First-principles data

crystal; symmetry; case; method; remark; result; experiment
InAl3N4; Cm, No. 8; +1.5% [010] uniaxial strain; HSE06@PBE; -; calculated minimum vertical band gap 3.538 eV; -
Pd7Ga3; C2/m, No. 12; (001) in-plane biaxial strain of -1%; r2SCAN; -; "D(E) averaged from about 0.2 eV below to about 0.2 eV above EF 0.269 states/eV per atom; E(ε) − E(0) 2.158 meV per atom; average of the two in-plane principal stresses (tension taken as positive) -2.428 GPa"; -
Sb4Se3SI4; Pm; +2% uniaxial strain along [100]; PBE0@PBE; -; calculated minimum vertical band gap 2.663 eV; -
cadmium telluride; -; -0.5% [001] uniaxial strain; PBE; -; "E(ε) − E(0) 0.059 meV per atom; σ (uniaxial, tension positive) -0.100 GPa"; -
RbAgNiF5; Imma, No. 74; -; PBE+U; -; E_f -2.2 eV per atom; -
Mo3S4Te2; -; sheet, uniaxial strain εxx = -0.8%, x ∥ shortest lattice vector; PBE; doubtful; electron affinity (EA) 3.3 eV; -
LuBiAl2O6; P4/mmm, No. 123; -; PBEsol; -; calculated minimum vertical band gap 2.824 eV; -
GeSi2N4; Imma, No. 74; biaxially strained by -2.4% in the (001) plane, cell otherwise fixed; PBE; -; "average nearest-neighbor distance 1.808 Å; shortest center-to-vertex distance in the N coordination polyhedron 1.758 Å; longest center-to-vertex distance in the N coordination polyhedron 1.984 Å"; -
Zn4SSe3; Cm, No. 8; Cm chemical order, 46% hetero-pairs; PBE+D3; -; average volume per atom 22 A^3/atom; -
SnGe2Si3N8; Pm; +2.4% biaxial strain in the (010) plane, other dimensions held; r2SCAN; -; "lowest zone-centre optic mode frequency (negative when imaginary) 96.13 1/cm; average electronic part of the relative permittivity 4.680; direction-averaged n(0) 2.163"; -
CaScMnO4; P212121; -; PBE+U; -; maximum spin magnetic moment on a single atom 3.850 μB; -
rock-salt CaS; Fm-3m; -; GW (G₀W₀@PBE); -; calculated VBM–CBM gap 4.2 eV; band gap 4.4 eV
Ga2AlN3; P3m1, No. 156; P = 6 GPa; PBEsol; -; conduction-band effective mass 0.24 m₀; -
Al4Sb3As; Amm2; +1.6% biaxial strain in the (001) plane, other dimensions held; PBE; -; "average nearest-neighbor distance 2.626 Å; shortest center-to-vertex distance in the Al coordination polyhedron 2.563 Å; longest center-to-vertex distance in the Al coordination polyhedron 2.738 Å"; -
fluorite-type Al2Cu; -; (001) in-plane biaxial strain of +3%; SCAN; -; "D(E) averaged from about 0.2 eV below to about 0.2 eV above EF 0.281 states/eV per atom; Fermi velocity averaged over the Fermi surface 11.40 10⁵ m/s"; -
GaAl3S6; R-3; -; SevenNet-l3i5 (machine-learned potential); -; bulk elastic modulus 70 GPa; -
YSc2Al3N6; C2/m; -; HSE06; -; calculated VBM–CBM gap 1.8 eV; -
TiCoAl2; P3m1, No. 156; -; r2SCAN; -; total magnetic moment per atom 0.2 μ_B/atom; -
cubic double perovskite barium magnesium tungstate; -; (001) in-plane biaxial strain of -0.8%; optB88-vdW; -; "E(ε) − E(0) 1.272 meV per atom; average of the two in-plane principal stresses (tension taken as positive) -1.941 GPa"; -
WC-type vanadium nitride; P-6m2, No. 187; -; PET-OMAD-S (machine-learned potential); -; "G_VRH 257.5 GPa; E_Hill 605.1 GPa; stiffness matrix element C11 618.0 GPa; stiffness matrix element C12 123.4 GPa; stiffness matrix element C13 128.4 GPa; stiffness matrix element C33 818.2 GPa"; VN (NaCl type, Fm-3m): shear modulus 142 GPa, Young's modulus 357 GPa
MgHgBr4; P-4m2, No. 115; in the unit cell of MgHgCl4; HSE06@PBE; -; calculated minimum vertical band gap 2.940 eV; -
tetrataenite (NiFe); -; initial space group P4/mmm; PBE; -; "calculated density 8.426 g cm⁻³; average nearest-neighbor distance 2.510 Å; lattice parameter along the a axis 2.510 Å; cell length c 3.583 Å; shortest interatomic distance involving Ni 2.510 Å"; "a = 2.533, c = 3.582 Å (tetrataenite, tetraauricupride type, primitive tetragonal cell, Z=1); NiFe (tetrataenite, P4/mmm): density 8.28 g/cm³"
W2MoC3; P-6m2, No. 187; under uniaxial strain of +2% in the [11-20] direction, other dimensions fixed; r2SCAN; -; "average nearest-neighbor distance 2.203 Å; shortest center-to-vertex distance in the Mo coordination polyhedron 2.204 Å; longest center-to-vertex distance in the Mo coordination polyhedron 2.218 Å"; -
pyrite-type nickel disulfide; Pa-3, No. 205; (001) in-plane biaxial strain of -1%; PBEsol; -; average volume per atom 14 A^3/atom; unstrained NiS2 (Pa-3): volume 15.32 Å³/atom (295 K, diffraction)